C6H12O6 (P21): calculated and measured properties

Volume. Calculations give 7.36 Å³/atom with r2SCAN+rVV10. Measurements give 7.78 Å³/atom (293 K, diffraction).